First-principles data

compound & symmetry & case & functional & remark & result & observed \\
\hline
Dy$_{3}$GaO$_{6}$ & Cmc2$_{1}$, orthorhombic & - & r2SCAN & - & heat of formation -3.49 eV atom⁻¹ & - \\
Ba$_{4}$PdAs$_{2}$ & R$\bar{3}$m, rhombohedral & - & r2SCAN+rVV10 & - & ρ 5.52 g/cm^3; signed distance to the hull of all other phases (positive above) 153 meV/atom; E$_{coh}$ per atom 3.76 eV atom⁻¹; N(E$_{F}$) 0.39 per eV per atom & - \\
Sr$_{2}$WO$_{5}$ & P2$_{1}$2$_{1}$2$_{1}$, orthorhombic & - & r2SCAN+U & - & incompressibility 95 GPa & - \\
Nb$_{2}$Ge & Fddd, orthorhombic & - & r2SCAN & - & shear modulus μ 97 GPa; elastic modulus 248 GPa & - \\
Ca2W3O8 & Cm & - & strained cells' stresses (r2SCAN+U) & - & P-wave modulus (AMSET input) 229 GPa & - \\
LuHf$_{3}$Be$_{4}$Ge$_{3}$Si & P$\bar{6}$m2, hexagonal & - & r2SCAN & - & r2SCAN electron-phonon resistivity at 300 K in the lowest-resistivity direction 14.88 μΩ cm; resistivity anisotropy ρ$_{max}$/ρ$_{min}$ (r2SCAN) 1.26; phonon contribution to the resistivity at 77 K (Ziman formula, r2SCAN meta-GGA) 2.12 μΩ cm; r2SCAN relative temperature coefficient of the electron-phonon resistivity, d(ln ρ)/dT, at 300 K 0.394 % per K; Drude relaxation time at 300 K 20.1 fs; r2SCAN plasma frequency 3.90 eV & - \\
Al$_{2}$B$_{2}$O & R$\bar{3}$m, rhombohedral & - & PBEsol & - & ρ 3.23 g/cm^3; signed distance to the hull of all other phases (positive above) 176 meV/atom; N(E$_{F}$) 0.16 per eV per atom & - \\
ZnBeS2 & Cm & (110) surface & r2SCAN & - & surface energy γ 0.68 J/m2 & - \\
Fe$_{3}$Zn & Pm$\bar{3}$m, cubic & - & r2SCAN & - & heat of formation 0.02 eV atom⁻¹ & - \\
Sc$_{2}$BiTe & Pbcm, orthorhombic & - & r2SCAN+rVV10 & - & heat of formation -1.13 eV atom⁻¹ & - \\
VW$_{3}$ & Pm$\bar{3}$n, cubic & spin-orbit: if heavy & Eliashberg theory (on r2SCAN's linear response, with PBEsol's spin-orbit correction) & - & isotropic Eliashberg T$_{c}$ 1.8 K; anisotropic Eliashberg T$_{c}$ (r2SCAN, with any spin-orbit correction) 2.1 K; electron-phonon coupling constant λ 0.53; logarithmic moment ω$_{log}$ of the Eliashberg spectral function at the r2SCAN level, after any spin-orbit correction 18.1 meV; Sommerfeld constant from r2SCAN with any spin-orbit coupling correction included 13.14 mJ/(mol K²); clean-limit London penetration depth (r2SCAN, with any spin-orbit correction) 75 nm & - \\
LaY$_{2}$Si$_{6}$N$_{11}$ & P4bm, tetragonal & (110) surface plane & r2SCAN & - & surface energy γ 2.22 J/m2 & - \\
Cu$_{2}$ZnGaTe$_{4}$ & I$\bar{4}$2m, tetragonal & spin-orbit: if heavy & the Boltzmann equation for a metal (r2SCAN, scaled by Ziman's formula, with PBEsol's spin-orbit correction) & - & phonon contribution to the resistivity at 77 K from Ziman's formula with the r2SCAN functional and any spin-orbit coupling (SOC) correction 7.29 μΩ cm & - \\
ErCoSb & F$\bar{4}$3m, cubic & - & PBEsol & 4f moments left out & max. atomic moment 0.55 Bohr magnetons; J$_{s}$ 0.13 T; unsigned degree of spin polarisation at E$_{F}$ 50 %; FM stabilisation energy against the most favourable competing order 6 meV per magnetic atom & - \\
KTaSe2 & P63/mmc & (10-12) surface & r2SCAN+rVV10 & - & surface energy γ 0.65 J/m2 & - \\
La$_{2}$NpO$_{4}$S & Amm2, orthorhombic & - & r2SCAN+U & - & maximum phonon frequency ω$_{max}$ at the Gamma point (no NAC) 579 1/cm & - \\
ordered Cs$_{0.25}$Na$_{0.75}$GaSb$_{4}$ & Pm, monoclinic & - & r2SCAN+rVV10 & - & heat of formation -0.22 eV atom⁻¹ & - \\
ordered Hg$_{0.25}$Zn$_{0.75}$ & Pm$\bar{3}$m, cubic & - & r2SCAN & - & net spin moment 0.00 Bohr magnetons per atom & - \\
Na$_{2}$CuTiO$_{4}$ & C2/c, monoclinic & - & r2SCAN+U, with HSE06's ε∞ & - & highest Γ-point phonon frequency including LO–TO splitting 743 1/cm; birefringence Δn at zero frequency 3.48 & - \\
Bi$_{12}$SnO$_{20}$ & I23, cubic & - & a photodiode's simulation (drift-diffusion, with HSE06's gap and AMSET on r2SCAN's bands) & - & photodiode cut-off frequency 0.94 GHz; efficiency-bandwidth product 0.94 GHz; saturation photocurrent density 177.3 A/cm²; quantum efficiency η at λ = 248 nm 100 % & - \\
Sc$_{2}$NS & R$\bar{3}$m, rhombohedral & - & r2SCAN & - & atomic volume 14.4 Å³/atom & - \\
Sr6GeN2Se & Pmn21 & (010) surface & r2SCAN & - & surface energy γ 0.59 J/m2 & - \\
PtSnO$_{4}$ & P2$_{1}$2$_{1}$2, orthorhombic & temperature: 300 & r2SCAN & - & κ$_{L}$ along the highest-κ direction at 300 K (r2SCAN, BTE) 21.03 W m-1 K-1; directionally averaged lattice thermal conductivity κ$_{l}$ at 300 K for a monoisotopic composition (Peierls–Boltzmann equation, r2SCAN) 18.89 W m-1 K-1; four-phonon scattering fraction for heat-carrying modes at 300 K from the Boltzmann transport equation with r2SCAN 13.9 %; MFP below which phonons contribute 50% of κ$_{lat}$ at 300 K (r²SCAN, BTE) 48.3 nm; r2SCAN-BTE κ$_{l}$ ∥ a at 300 K 16.42 W m-1 K-1; κ$_{ph}$(300 K) parallel to b from the Peierls–Boltzmann equation at the r²SCAN level 18.03 W m-1 K-1 & - \\
CdPo (cadmium polonide) & F$\bar{4}$3m, cubic & - & r2SCAN+rVV10 & - & shear modulus μ 11 GPa; elastic modulus 30 GPa & - \\
Ir$_{2}$As & Fm$\bar{3}$m, cubic & (110) surface plane & r2SCAN & - & work function φ 4.92 eV & - \\
KMgI$_{3}$ & Pnma, orthorhombic & - & the Bethe-Salpeter equation (on r2SCAN's bands) & - & Bethe-Salpeter binding energy E$_{b}$ of the first singlet exciton 0.529 eV; energy spacing from the lowest singlet exciton (S$_{1}$) to the first nondark one 90 meV; E(first bright exciton) − E(S$_{1}$) 90 meV & - \\
AgZn$_{4}$Pd$_{2}$AuO$_{8}$ & Pmmm, orthorhombic & - & HSE06 & - & atomic volume 12.8 Å³/atom & - \\
NaMgH$_{3}$ (sodium magnesium hydride) & Pnma, orthorhombic & - & r2SCAN & - & atomic volume 11.4 Å³/atom & volume = 11.38 Å³/atom (diffraction) \\
CuAuO$_{2}$ & P2$_{1}$/c, monoclinic & temperature: 600, bands: hse06, carriers: holes, doping: 19 & AMSET without the carriers' screening of phonons (r2SCAN's bands fitted to HSE06's, with spin-orbit coupling) & - & hole mobility at 600 K (AMSET) 2 cm²/Vs; AMSET hole mobility along the second-best axis at 600 K 2 cm²/Vs; POP share of the total hole scattering rate at 600 K (pure crystal) 59 %; polar optical phonon scattering rate of holes in the pure crystal at 600 K 163.6 per ps; hole drift mobility μ computed using AMSET at a carrier density of 10¹⁹ cm⁻³ and 600 K 2 cm²/Vs; AMSET electrical conductivity at 600 K for a hole concentration of 10¹⁹ cm⁻³ 3 S/cm & - \\
CoPtSi & Pnma, orthorhombic & (112) surface plane & r2SCAN & - & work function φ 4.83 eV & - \\
KBi$_{2}$ & Fd$\bar{3}$m, cubic & - & r2SCAN & - & heat of formation -0.35 eV atom⁻¹ & - \\
Cu3NbO4 & I-42m & - & r2SCAN+U & - & atomic volume 12.6 Å³/atom & - \\